Task: estimate the LDA (VWN) result for cubic NbRuMo2 [F-43m].
Answer: density of states within about 0.2 eV of the Fermi level 1.002 states/eV per atom

Task: estimate the r2SCAN meta-GGA result for trigonal KLaGeF6 [P3].
Answer: elastic Debye temperature 305.6 K

Q: What does r2SCAN meta-GGA give for tetragonal Ba2PdH4 [I4/mmm] (in the unit cell of Ca2PdH4)?
A: The theoretical smallest direct gap is 1.888 eV.

Q: What does r2SCAN-L give for trigonal Sn2GeSi9 [P3m1] (under uniaxial strain of +2.4% in the [0001] direction)?
A: The volume is 22.8 Å³ per atom.

Q: What does revTPSS give for monoclinic In3GaS4Te2 [Cm]?
A: The theoretical band gap is 0.00 eV.

Q: What does PET-OMAD-S (machine-learned potential) give for CuPN2 [I-42d]?
A: The volume is 9.4 Å³ per atom.

Q: What does HSE06 hybrid DFT give for Ti3MoRu2 [P4/mmm]?
A: The lowest optical phonon at the zone centre (negative if imaginary) is 107.2 cm⁻¹.

Task: estimate the N12 result for trigonal NaTlS [P3m1].
Answer: elastic constant C13 5.68 GPa, elastic constant C33 17.97 GPa, elastic constant C44 4.27 GPa, Poisson's ratio (Hill average) 0.266, longitudinal speed of sound in a polycrystal 2.013 km/s and transverse speed of sound in a polycrystal 1.136 km/s

Task: estimate the DFT-LDA result for monoclinic Mg2ZnAsClI2 [Pm].
Answer: formation energy -1.04 eV per atom

Task: estimate the GGA-PBEsol result for CdHg5Se2Te4 [Cm] (at 1 GPa) (remark: without LO-TO splitting).
Answer: highest zone-center phonon 170 cm⁻¹

Q: What does GGA-PBEsol give for hexagonal Cu3Sn [P6_3/mmc] (+3% biaxial strain parallel to (11-20))?
A: The volume is 14.2 Å³ per atom.
When unstrained Cu3Sn (Cmcm) is measured, the volume is 14.29 Å³/atom (293 K, diffraction).

Q: What does r2SCAN meta-GGA give for tetragonal Nb2RuNiSn2 [I-42d]?
A: The lattice constant a is 6.085 Å, the lattice constant c is 12.13 Å, the density is 8.619 g/cm³ and the mean distance to the nearest neighbour is 2.605 Å.

Task: estimate the PET-OMat-S (machine-learned potential) result for rhombohedral MgPb2Sn2Se5 [R3m] (remark: without LO-TO splitting).
Answer: highest zone-center phonon 226 cm⁻¹

Task: estimate the GFN1-xTB (tight binding) result for orthorhombic Al6PAs5 [C222] (-1.5% biaxial strain parallel to (001)).
Answer: volume 21.3 Å³ per atom

Task: estimate the GGA-PBEsol result for MgCd7SSe7 [P3m1].
Answer: elastic constant C13 37.84 GPa, elastic constant C33 81.91 GPa, elastic constant C44 13.03 GPa, Poisson's ratio (Hill average) 0.368, longitudinal speed of sound in a polycrystal 3.700 km/s and transverse speed of sound in a polycrystal 1.691 km/s

Task: estimate the optPBE-vdW result for rhombohedral silicon phosphide [R-3m] (P = 3 GPa).
Answer: lowest optical phonon at the zone centre (negative if imaginary) 110.4 cm⁻¹

Task: estimate the r2SCAN+SOC result for Zn3Be3Se5Te [P3m1].
Answer: formation energy -0.78 eV per atom

Q: What does r2SCAN meta-GGA give for Heusler TiFe2Ga (remark: doubtful)?
A: The volume is 13.2 Å³ per atom.
Experiment gives it a volume of 12.54 Å³/atom (diffraction).

Task: estimate the MACE-MPA-0 (machine-learned potential) result for BaAg2O2 [I41/amd] (remark: without LO-TO splitting).
Answer: highest zone-center phonon 493 cm⁻¹

Q: What does PET-MAD-S 1.6 (machine-learned potential) give for tetragonal B4P2AsSb [P-4m2]?
A: The shear modulus (Hill average) is 123.5 GPa, the Young's modulus (Hill average) is 287.0 GPa, the elastic constant C11 is 318.2 GPa, the elastic constant C12 is 32.54 GPa, the elastic constant C13 is 72.77 GPa and the elastic constant C33 is 281.9 GPa.

Q: What does PET-MAD-S 1.6 (machine-learned potential) give for Hf5Pt3 [P-4m2] (+3% uniaxial strain along [001])?
A: The volume is 18.7 Å³ per atom.

Task: estimate the RPA@r2SCAN result for L10 AuCu.
Answer: formation energy -0.07 eV per atom
Measurements on it find a formation enthalpy of -18 kJ/mol, or -0.0932 eV per atom (at 320 K, by liquid tin solution calorimetry).

Q: What does GGA-PBEsol give for tetragonal LaPdZnGe2 [I-4m2] (+1% biaxial strain parallel to (110))?
A: The theoretical band gap is 0.00 eV.

Task: estimate the GGA-PBEsol result for CsKAg2O4 [C2] (-1% biaxial strain in the (001) plane).
Answer: volume 22.0 Å³ per atom

Task: estimate the PBE0 result for triclinic CaCl4 [P-1].
Answer: theoretical band gap 4.72 eV

Q: What does LDA (VWN) give for rhombohedral SrMgBr2 [R-3m]?
A: The hole mass (harmonic mean over directions) is 0.527 m_e.

Task: estimate the r2SCAN meta-GGA result for BaMg2Zn [R3m].
Answer: phonon-limited resistivity at 300 K 50.8 μΩ cm

Task: estimate the PET-OMAD-S (machine-learned potential) result for orthorhombic SrSn4Se3S2 [Immm] (remark: doubtful: the cell and its end members may not have kept one structure).
Answer: energy of mixing from SrSn4Se5 and SrSn4S5 in the Immm structure -1.524 meV/atom

Q: What does GGA-PBEsol give for trigonal Hf4V2CN [P-3m1]?
A: The density of states within about 0.2 eV of the Fermi level is 1.066 states/eV per atom, the spin polarisation near the Fermi level is 19.76 % and the largest spin moment on one atom is 0.819 μB.

Task: estimate the r2SCAN meta-GGA result for trigonal BaVSbO6 [P312].
Answer: hole mass (harmonic mean over directions) 1.989 m_e

Q: What does HSE06 hybrid DFT give for tetragonal AgZnAsSe4 [I-4]?
A: The theoretical band gap is 1.74 eV.

Task: estimate the DFT-LDA result for rhombohedral InGaS2 [R3m] (remark: without LO-TO splitting).
Answer: highest zone-center phonon 334 cm⁻¹